DFT results

We ran HSE06 on HfTiN (P2/m) and found that its heat of formation is -1.33 eV atom⁻¹.
We ran revM06 on SnGeS2 (P21/c) (2 + 2 superlattice) and found that its theoretical bandgap is 2.98 eV.
We ran r2SCAN on Ti2AlO (P63/mmc) and found that its DOS near E<sub>F</sub> (about ±0.4 eV) is 0.569 states/eV per atom.
When Mn3Co (P-6m2) is calculated with MS1, the theoretical bandgap is 0.00 eV.
When cubic Cr<sub>2</sub>As (No. 225) is calculated with PBEsol (remark: not the ground state), the volume is 14.7 Å3/atom. As measured, Cr2As (P4/nmm) has a volume of 13.64 Å³/atom (diffraction).
We ran r2SCAN on wolframite-type ScNbO4 (P2/c) and found that its heat of formation is -3.41 eV atom⁻¹.
When tetragonal MgAl<sub>2</sub>Se<sub>4</sub> (No. 111) is calculated with SCAN (remark: doubtful: it includes the strain energy of another functional's geometry), the heat of formation is -1.13 eV atom⁻¹.
We ran HLE17 on a sheet of GeP (two layers, parallel, P over a deeper P) and found that its electron affinity χ is 5.43 eV.
We ran r2SCAN on monoclinic CoIrNiPtCu<sub>6</sub> (No. 6) ((1+1) SL) and found that its DOS near E<sub>F</sub> (about ±0.4 eV) is 0.585 states/eV per atom, its spin polarisation in the vicinity of the Fermi level is -17.40 % and its largest local magnetic moment (spin contribution) is 1.925 μB.
When hexagonal Mg<sub>2</sub>NiAl (No. 194) is calculated with HSE06, the volume is 16.6 Å3/atom.
When trigonal GeInBiSe (No. 156) is calculated with rev-vdW-DF2, the volume is 30.6 Å3/atom.
We ran PET-OMat-S+D3(BJ) (machine-learned potential) on a sheet of SnHgSe2 (two layers, parallel, Se over Sn) and found that its interlayer binding energy of the bilayer is 0.349 J/m^2.
We ran LDA (VWN) on Fe3Al (Fm-3m) and found that its DOS near E<sub>F</sub> (about ±0.4 eV) is 1.169 states/eV per atom, its spin polarisation in the vicinity of the Fermi level is -5.87 % and its largest local magnetic moment (spin contribution) is 2.267 μB. Experiment gives it an ordered moment of 1.46 μB (D03, for Fe, Fe1 site).
We ran r2SCAN on BaCaO4 (Cmme) (2 + 2 superlattice) and found that its volume is 14.5 Å3/atom.
When LuScCu2Si2 (P-3m1) (1 + 1 superlattice) is calculated with r2SCAN, the volume is 16.7 Å3/atom.
When LaYScGaC (Pmmm) (3 + 3 superlattice) is calculated with OFR2 (remark: doubtful: it includes the strain energy of another functional's geometry), the heat of formation is -0.52 eV atom⁻¹.